Simulation summary

Calculations on ordered Si0.5Ge0.5 [Pm] (-1.6% uniaxial deformation along [010]) with GGA-PBE yield an energy relative to the unstrained structure of 2.775 meV atom⁻¹ and an axial stress under uniaxial loading (tensile positive) of -2.468 GPa.
Calculations on W2MoS4Se2 [P3m1] (-2% uniaxial strain along [0001]) with GFN1-xTB (tight binding) yield a mean atomic volume of 17.4 Å3/atom.
Calculations on VFeIrGe (vanadium iron iridium germanide) [F-43m] (in the VFeCoGe lattice) with optB86b-vdW yield a mean density of states in a window of roughly ±0.2 eV centred on EF of 0.832 states/eV per atom, a Fermi velocity averaged over the Fermi surface of 2.044 10⁵ m/s, a near-EF spin polarization of 82.05 % and a largest atomic spin magnetic moment of 1.316 μB.
Calculations on the Au-Al-Sn compound Au2AlSn [P-6m2] (-1.5% uniaxial deformation along [0001]) with GGA-PBEsol yield a lowest Γ-point phonon frequency excluding acoustic modes (imaginary reported as negative) of 45.53 cm-1.
With GGA-PBE, we obtain for L12 Ag3Mg (remark: without LO-TO splitting) an ω_max(Γ) of 207 cm-1.
Calculations on GeSi3O8 [C2/m] (+2% biaxial strain in the (010) plane) with rigid-ion Morse (force field) yield an energy relative to the unstrained structure of 8.132 meV atom⁻¹ and a mean in-plane stress σ∥ (positive = tensile) of 7.176 GPa.
With AM05, we obtain for TaSiC2 [R3m] a formation energy of 0.12 eV per atom.
Calculations on Mn2AlC2 (manganese aluminum carbide) [Cmmm] with GGA-PBE yield a mean density of states in a window of roughly ±0.2 eV centred on EF of 0.676 states/eV per atom, a near-EF spin polarization of -1.61 % and a largest atomic spin magnetic moment of 0.525 μB.
Calculations on brookite TiO2 [Pbca] (-3% uniaxial strain along [001]) with GGA-PBE yield a mean atomic volume of 10.9 Å3/atom. In the lab, unstrained TiO2 (Pbca) shows a volume of 10.72 Å³/atom (diffraction).
Calculations on GeZr3O8 [C222] with MACE-MPA-0+D3(BJ) (machine-learned potential) yield a mean atomic volume of 13.7 Å3/atom. Experimentally, GeZr3O8 (I-42m) has a volume of 10.91 Å³/atom (diffraction).
With PBE+D3(BJ), we obtain for Ga5Al3Se8 [P3m1] a harmonic average of the effective mass of holes over crystal directions of 0.313 m_e, a VRH shear modulus G of 18.96 GPa, a Young's modulus E in the Hill approximation of 47.24 GPa, an elastic stiffness constant C11 of 93.36 GPa and an elastic stiffness constant C12 of 24.77 GPa.
Calculations on Mn2HgTe3 [I-4m2] (spins ferromagnetic) with HSEsol yield a largest atomic spin magnetic moment of 4.484 μB.
With GGA-PBE, we obtain for WSO6 [P42_12] a harmonic average of the effective mass of holes over crystal directions of 0.823 m_e.
Calculations on InGaAl2S6 (indium gallium aluminum sulfide) [R3] with MACE-MPA-0 (machine-learned potential) yield an elastic stiffness constant C44 of 23.31 GPa, a VRH Poisson's ratio of 0.342, a longitudinal acoustic velocity (polycrystalline average) of 5.810 km/s, a S-wave velocity of the polycrystalline material of 2.846 km/s and a θD from the mean sound velocity of 356.0 K.
Calculations on RuNbO4 [Cmmm] (at 15 GPa) with LAK yield a mean density of states in a window of roughly ±0.2 eV centred on EF of 0.383 states/eV per atom and a near-EF spin polarization of -73.38 %.
With GGA-PBEsol, we obtain for YInN2 (yttrium indium nitride) [R-3m] (in the ScInN2 lattice) (remark: without LO-TO splitting) an ω_max(Γ) of 636 cm-1.